crystal, space group, system, functional, remark, conduction-band effective mass [m₀], lab value
ordered Rb2S0.5Se0.5, R-3m, -, TASK, -, 0.41, -
WMoS4, Pc, "sheet, 1 layer", r2SCAN+D3(BJ), -, 0.39, -
Ga1 In1 S5 Te1, P1, -, r2SCAN, -, 1.12, -
Nb1 O10 V3, P1, -, LAK, doubtful, 2.11, -
Li2 Se2 Si1 Te1, Cmc2_1, -, PBEsol, -, 0.51, -
CdI2-type SiS2, P-3m1, -, rMS-RPBEl, -, 0.39, -
Ag1 Sc1 Sr1 Te3, P2_1/m, -, AM05, -, 0.49, -
Hf1 S6 Sn1 Ti1, P1, -, rev-vdW-DF2, -, 0.68, -
CsAuH3, I4/mmm, -, BEEF-vdW, doubtful, 0.45, -
Au2 Cl2 Se1, P-1, -, HISS, -, 0.57, -
wurtzite zinc sulfide, P6_3mc, -, PBEsol, -, 0.17, electron mass 0.28 m_e (experimental value quoted from Madelung's 1992 compilation)
Br1 Rh1 Te1, R3m, -, LDA+U, -, 0.54, -
La2OSe2, Cmcm, -, vdW-DF-cx, -, 0.52, -
Al1 Ga1 N1 Sb1, Cc, -, LDA, -, 0.08, -
Sr2CaMgCl8, Immm, -, LDA, -, 0.49, -
Ba1 S1 Se5 Ta2, Cm, -, r2SCAN, doubtful, 0.99, -
I2 O1 Th1, R3m, -, TASK, -, 0.85, -
Ge8 S3 Se3 Te2, Cm, -, r2SCAN+rVV10, -, 0.25, -
tetragonal strontium molybdate, -, -, HSE06, -, 2.15, -
Br1 I1 Nb1 Se2, P-1, "sheet, 2 ML", HSE12s, -, 1.02, -
KCaClBr2, Cmcm, -, r2SCAN+D3(BJ)-ATM, -, 0.78, -
B1 Ga4 P5, R3m, -, PBEsol, -, 0.24, -
Ca3MgO12, C2, -, PBEsol, -, 1.89, -
Al4 As3 Cd1 Sb1 Se1, Pm, -, HSE06, -, 0.15, -
Ag2 Cl6 Zr1, R-3, -, PBEsol, doubtful, 1.42, -
Mo2 S7 Se3 W3, Cm, -, vdW-DF3-opt2, -, 0.62, -
Ca1 Cl1 Cs2 I3, Immm, -, r2SCAN, -, 0.58, -
Mo3 S2 Se3 Te1, Cm, "sheet, 1L nanosheet", HISS, -, 0.43, -
Ca1 Ga2 O6 Sn1, R-3, -, LDA, -, 0.34, -
CaBiS2Br, C2/m, -, r2SCAN+D3(BJ)+SOC, -, 0.59, -
Ga2 In2 N5 Sc1, Cm, -, LDA, -, 0.20, -
HgPbSSe, P2/m, -, PBEsol, -, 0.30, -